formula  symmetry  system  measured  theory  calculated band gap [eV]
Cd₃Zn₂S₅(010)  Cm  6.0 Å thin film  -  HSEsol  2.88
Pd₃P₂S₈  P3̄m1  free-standing 2D crystal, 1-layer  Pd3P2S8 (P-3m1): optical gap 2.57 eV (nanostructure, 2 layers, UV-Vis absorption onset)  HSE06@PBE  2.97
AlB2N3  I-4m2  (100) surface, 8.1 Å film  -  DFT-PBEsol  1.44
CuIn₂PS₂(100)  I4̄m2  4.0 Å thin film  -  DFT-HSE06  1.89